* HO–Si(NH)(O)–CH2–Si–SH dimers at +0.5% strain: PBE strain and steric energy penalty 1.46 eV per dimer, electron removal energy 4.55 eV
* Th2H(NH2)N2 (Cm): r²SCAN+rVV10 volume per atom 13 Å^3/atom
* CsPdBr3 (P21/c), Se-for-Br substitution: r²SCAN+rVV10 Huang-Rhys factor of the defect 24.8
* ReOs (Pmma): r2SCAN formation energy per atom -0.1 eV per atom
* SrTaN2 (R-3m), (10-14) surface: PBE E_vac − EF 1.7 eV
* MgNbN2 (C2/m): r2SCAN volume per atom 10 Å^3/atom
* monoclinic AlNbO4: a hybrid's calculation of manganese's light (HSE06 ΔSCF on r²SCAN+U's structure, scaled to measurement) Mn⁴⁺ ²E emission energy 1.79 eV
* ZrW2 (Fd-3m): r2SCAN net magnetization 0.0 μ_B/atom
* CaRu (P4/mmm): r²SCAN+rVV10 net magnetization 0.0 μ_B/atom
* Li3OI (Cmcm): r²SCAN+D4 volume per atom 16 Å^3/atom
* K2AgSbCl6 (P21/c): r²SCAN+rVV10 computed band gap 2.1 eV
* Rh3Pd/Os(0001) at 0 °C: PBE d-band center relative to the Fermi level -2.04 eV, minimum exchange energy with the second layer 0.79 eV, energy of CO adsorption -1.73 eV, C-O stretch freq. (CO, top site) 2020 1/cm
* ScZrF7 (Cmmm): r2SCAN formation energy per atom -4.1 eV per atom
* Sc3Si5 on Si, Ca first, 3/3 B in plane 2, doped to 3 × 10²⁰ cm⁻³: PBEsol interface lineup with HSE06 bulk band edges including spin-orbit coupling electron SBH 0.838 eV
* Hf2N2Te (P-3m1): r²SCAN+rVV10 volumetric mass density 10.51 g/cm3, ΔE vs. competing phases -30 meV/atom, cohesive energy per atom 6.78 eV per atom, DOS(EF) 0.09 per eV per atom
* Cs2GaF5 (P4/mmm): r2SCAN volume per atom 22 Å^3/atom